Simulation summary

## rhombohedral SnPbSi2 in R3m
PET-OMat-S (machine-learned potential) results
average volume per atom: 29.1 A^3/atom

## monoclinic Cd3HgZn2Te6 in Cm
HISS results
average volume per atom: 32.5 A^3/atom

## tetragonal CdSiP2 in I-42d, +2.4% strain applied along the [110] axis
LDA results
average volume per atom: 20.7 A^3/atom

## monoclinic In6P4SbAs in Cm, (010) in-plane biaxial strain of +3%
GFN1-xTB (tight binding) results
average volume per atom: 28.8 A^3/atom

## wurtzite BP, (0001) in-plane biaxial strain of -2%
LDA results
average volume per atom: 10.9 A^3/atom
measured: unstrained BP (F-43m): volume = 11.68 Å³/atom (diffraction)

## orthorhombic Pb2SnSSe2 in Imm2
AM05 results
average volume per atom: 26.9 A^3/atom

## orthorhombic ScNi4Pb in Cmmm
PBEsol results
average volume per atom: 14.6 A^3/atom

## ScTiPt4Al2 in P4/mmm
HSE06 results
average volume per atom: 15.6 A^3/atom

## tetragonal SnSi5 in I-4m2
GFN1-xTB (tight binding) results
average volume per atom: 23.4 A^3/atom

## Ag2ScF5 in Immm, at 6 GPa
r2SCAN results
average volume per atom: 13.2 A^3/atom

## tetragonal SrMg2Cu2 in I4/mmm
MS1 results
average volume per atom: 22.2 A^3/atom

## hexagonal Zr3Ir2AgAl3 in P-62m
PET-MAD-S 1.6 (machine-learned potential) results
average volume per atom: 17.6 A^3/atom

## rhombohedral NaCeSe2 in R-3m
HSE06 results
average volume per atom: 28.0 A^3/atom

## rhombohedral Mg3S2Se in R3m
SOGGA11-X results
average volume per atom: 24.0 A^3/atom

## monoclinic ZrRh5 in P2/m
PBEsol results
average volume per atom: 14.5 A^3/atom

## cubic Al2LaCu in F-43m
MACE-MPA-0 (machine-learned potential) results
average volume per atom: 19.7 A^3/atom

## monoclinic BaSr3Cu4Sb4 in C2/m
PBEsol results
average volume per atom: 25.9 A^3/atom

## Mg3ZnO4 in C2/m
PET-OMat-S (machine-learned potential) results
average volume per atom: 9.8 A^3/atom

## rhombohedral SrBi2ZrO6 in R3, pressure: 2 GPa
PBEsol results
average volume per atom: 15.2 A^3/atom

## AlN in Fm-3m
LDA results
average volume per atom: 8.1 A^3/atom
measured: AlN (P63mc): volume = 10.43 Å³/atom (diffraction)

## rhombohedral MgPb2Zn2S5 in R3m
HSE06 results
average volume per atom: 20.4 A^3/atom

## monoclinic CsRb2InBr2Cl2 in P2/m
PET-OMat-S (machine-learned potential) results
average volume per atom: 41.3 A^3/atom

## orthorhombic In3Al2N4Sb in Imm2
HSE06 results
average volume per atom: 17.6 A^3/atom

## cyclohexasulfur (S)
vdW-DF3-opt1 results
average volume per atom: 21.6 A^3/atom
measured: volume = 24.10 Å³/atom (diffraction)

## tetragonal ScAl4As5 in I-4
r²SCAN+SOC results
average volume per atom: 24.0 A^3/atom

## tetragonal SrCr2C2 in I4/mmm, (001) in-plane biaxial strain of -1%
r2SCAN results
average volume per atom: 14.4 A^3/atom

## cubic K2AgRhF6 in Fm-3m
BLYP results
average volume per atom: 17.2 A^3/atom

## geikielite (MgTiO3) in R-3, -3.6% strain applied along the [1-100] axis
HSE06 results
average volume per atom: 10.0 A^3/atom
measured: unstrained MgTiO3 (R-3): volume = 10.25 Å³/atom (diffraction)

## tetragonal Ti2Pt2NiCuAl2 in P-4m2
r2SCAN results
average volume per atom: 14.1 A^3/atom

## rhombohedral InGa4Sb5 in R3m, (0001) in-plane biaxial strain of +2.4%
PBEsol results
average volume per atom: 30.8 A^3/atom

## rhombohedral InAl4P4Sb in R3m, -3% strain applied along the [11-20] axis
LDA results
average volume per atom: 22.1 A^3/atom

## trigonal InTe in P-3m1
PET-MAD-S 1.6+D3(BJ) (machine-learned potential) results
average volume per atom: 35.0 A^3/atom
measured: InTe (Fm-3m): volume = 29.22 Å³/atom (diffraction)